Calculated properties

crystal & space group & system & theory & remark & volume [Å³/atom] & lab value \\
\hline
cubic CaTiO3 & Pm-3m & - & r²SCAN+rVV10 & - & 11.4 & CaTiO3 (Pnma): volume 11.17 Å³/atom (diffraction) \\
C8H4Cl2N2 & #15 & - & rVV10 & - & 11.9 & volume 12.25 Å³/atom (120 K, diffraction) \\
layered LiCoO2 & R-3m & - & GGA-PBEsol & - & 7.9 & volume 8.06 Å³/atom (diffraction) \\
Ge3SnS2Se2 & #25 & - & MACE-MPA-0 (machine-learned potential) & - & 23.3 & - \\
Ru4NiAl5 & #12 & - & GGA-PBEsol & - & 12.9 & - \\
carbon ditelluride & #205 & - & r²SCAN+D3(BJ) & doubtful: two programs disagree under rev-vdW-DF2 & 36.0 & - \\
Mo2O2ICl7 & #1 & at 1 GPa & r²SCAN+rVV10 & - & 22.8 & - \\
Al4PAsBiSb & #6 & - & GGA-PBEsol & - & 25.8 & - \\
Y5OSe4 & #87 & - & GGA-PBEsol & - & 21.2 & - \\
LiO2I & P42/ncm & - & r²SCAN+D3(BJ) & - & 13.9 & - \\
post-aragonite barium carbonate & - & - & r²SCAN & - & 13.3 & BaCO3 (Pnma): volume 15.19 Å³/atom (diffraction) \\
BaAu2P4 & #70 & at 4 GPa & r²SCAN & - & 21.5 & BaAu2P4 (Fddd) at ambient pressure: volume 22.54 Å³/atom (293 K, diffraction) \\
Pt2PSb2Cl & P21 & - & r²SCAN & - & 20.8 & - \\
LaPdSi2 & #63 & +1.5% biaxial strain in the (001) plane & CHGNet 0.3.0 (machine-learned potential) & - & 20.0 & - \\
C14N2H6SeS & #1 & - & rVV10 & - & 11.3 & - \\
La4Ti3O12 & #148 & -0.8% biaxial strain in the (0001) plane & r²SCAN & - & 12.2 & unstrained La4Ti3O12 (R-3): volume 12.33 Å³/atom (diffraction) \\
CsRbNa2SeS & Pmm2 & - & r²SCAN & - & 30.7 & - \\
TaNb3Mo3Al & R3 & - & GGA-PBEsol & - & 16.4 & - \\
Ta5VRhSb & #25 & - & r²SCAN+rVV10 & - & 17.1 & - \\
Ni2PdSn2 & P3m1 & - & GGA-PBEsol & - & 16.0 & - \\
Ga2SeS & #11 & - & r²SCAN+D3(BJ) & - & 23.1 & - \\
Pt2Ni & #71 & spins ferromagnetic & r²SCAN & - & 14.0 & - \\
CdHgZn2Te4 & Amm2 & Cm order with 46% unlike pairs & GGA-PBEsol & - & 31.0 & - \\
Pb5ZnS2Te4 & #8 & - & GGA-PBEsol & - & 31.6 & - \\
CrPt5P & P4/mmm & - & GGA-PBEsol & - & 14.8 & - \\
YGaCO & #166 & - & SCAN+rVV10 & - & 13.6 & - \\
Co2PtNi3 & P3m1 & -2.4% biaxial strain in the (0001) plane & EAM (force field) & - & 11.3 & - \\
Na3AuTe2 & I4132 & +1.2% uniaxial strain along [111] & r²SCAN & - & 30.5 & - \\
TiCuPd & #191 & - & GGA-PBEsol & - & 14.1 & - \\
Ru6PtNi2 & #164 & - & HSE & - & 13.0 & - \\
TaAlW2Mo2 & I4/mmm & - & EAM (force field) & - & 16.5 & - \\
SrIrIn & #62 & - & LDA & - & 22.5 & - \\